DFT results

crystal & space group & case & lab value & functional & remark & result \\
\hline
alumotantite (AlTaO₄) & - & under biaxial strain of -0.5% in the (010) plane & unstrained AlTaO4 (Pbcn): volume 10.06 Å³/atom (diffraction) & GGA-PBEsol & - & volume 10 Å^3/atom \\
MgZn₂O₃ & P3m1 & at 16 GPa & - & GGA-PBE & - & volume 11 Å^3/atom \\
cubic PbZrO₃ & Pm3̄m & initial space group: Pm-3m & - & GGA-PBEsol & doubtful: it includes the strain energy of another functional's geometry & formation energy per atom -2.5 eV atom⁻¹ \\
HfNbO₄ & P4̄m2 & - & - & MACE-MPA-0 (machine-learned potential) & - & c11 354.8 GPa; c12 249.4 GPa; c13 90.13 GPa; c33 287.2 GPa; c44 -53.14 GPa \\